Simulation summary

formula & symmetry & case & functional & volume [Å³ per atom] & observed \\
\hline
ScGa2AlO6 & R3 & -2.25% biaxial strain in the (0001) plane & DFT (LDA) & 9.4 & - \\
MnVAsP & P3m1 & - & DFT (PBEsol) & 13.5 & - \\
ordered Ge0.25Si0.75O2 & P3 & - & DFT (PBE) & 16.6 & - \\
KCuCrN2 & P-4m2 & - & PET-OMat-S (machine-learned potential) & 15.4 & - \\
MnZrO3 & R3c & -1% biaxial strain in the (0001) plane & rigid-ion Morse (force field) & 12.2 & - \\
AlB5P6 & Cm & - & DFT (PBE) & 13.1 & - \\
rock-salt InAs & Fm-3m & - & DFT (r2SCAN) & 23.0 & InAs (F-43m): volume = 27.79 Å³/atom (diffraction) \\
Ni4N & P-43m & - & DFT (PBEsol) & 10.3 & - \\
alpha-V2O5 & Pmmn & at 5 GPa & PBE+U & 12.2 & V2O5 (Pmmn) at ambient pressure: volume = 12.65 Å³/atom (diffraction) \\
TlGaPAs & Pmm2 & -0.75% biaxial strain in the (001) plane & DFT (PBE) & 25.9 & - \\
BaSrAl2As2 & Pm & - & MACE-MPA-0 (machine-learned potential) & 27.7 & - \\
delafossite AgTaN2 & - & +1% biaxial strain in the (0001) plane & DFT (PBE) & 13.9 & - \\